DFT results

| Compound | Space group | Theory | V/N [Å³ per atom] | observed |
|---|---|---|---|---|
| Ag2ScCl7 | P-1 | r²SCAN+rVV10 | 24.3 | - |
| Na15Sn4ReO18F2 | P2 | r²SCAN+rVV10 | 12.0 | - |
| Ta4Ge | P21/c | DFT (r2SCAN) | 17.6 | - |
| VAsO4 | I4_1md, #109 | r²SCAN+U | 9.8 | - |
| Ca3TiOS4 | P4/mmm, #123 | DFT (r2SCAN) | 19.1 | - |
| scheelite-type lutetium orthovanadate | - | DFT (r2SCAN) | 11.3 | LuVO4 (I41/amd): volume = 12.80 Å³/atom (298 K, diffraction) |
| Na2AuAs | Cmcm, #63 | r²SCAN+rVV10 | 22.0 | - |
| CuSc2O3(TeO3) | Pc, #7 | r²SCAN+rVV10 | 12.5 | - |
| Sn2BiF | P-1 | r²SCAN+rVV10 | 28.5 | - |
| Mo2CoSn | P3, #143 | DFT (r2SCAN) | 19.0 | - |
| NaTlRhMo2O3(PO4)3 | P-1, #2 | r²SCAN+U | 13.1 | - |
| ordered InAs0.8P0.2 | R3m, #160 | r²SCAN+rVV10 | 27.6 | - |
| Sn2NbSiS6 | P-1, #2 | r²SCAN+rVV10 | 23.2 | - |
| Na5GeP3 | P2_1/c, #14 | hybrid DFT (HSE06) | 21.5 | - |
| ZnBeSiO4 | I2_12_12_1, #24 | hybrid DFT (HSE06) | 9.6 | - |
| AlGeTaO6 | P-31c, #163 | r²SCAN+U | 9.7 | - |
| ZnFeAl2Te6 | P-1, #2 | r²SCAN+rVV10 | 31.7 | - |
| Sc2GaO4 | P21/c | DFT (r2SCAN) | 12.2 | - |
| PtSnO | P-1, #2 | r²SCAN+rVV10 | 14.9 | - |
| Ni3SnO5 | P2_1/c, #14 | r²SCAN+U+rVV10 | 10.2 | - |
| Cs2MgTe2 | Ibam, #72 | r²SCAN+rVV10 | 44.2 | - |
| GeSeS | Pmmn, #59 | r²SCAN+rVV10 | 23.9 | - |
| Sc5C3As | Cmcm, #63 | DFT (r2SCAN) | 15.5 | - |
| Ba2TcO3 | Immm, #71 | DFT (r2SCAN) | 17.9 | - |
| Ca2Fe2TaN5 | Pnma | DFT (r2SCAN) | 14.2 | - |
| SrSnGe | P-3m1, #164 | r²SCAN+rVV10 | 28.8 | - |
| CaAgAl | P-6m2, #187 | DFT (r2SCAN) | 22.9 | - |
| Sn2OS3 | C2/m, #12 | r²SCAN+rVV10 | 20.2 | - |
| RbTlS3 | P2_1, #4 | r²SCAN+rVV10 | 30.0 | - |
| Sn3MoO6 | Pc | r²SCAN+rVV10 | 13.6 | - |
| RuWO5 | C2, #5 | r²SCAN+rVV10 | 11.2 | - |
| Sr2Ga3Si4 | C2/m | DFT (r2SCAN) | 23.5 | - |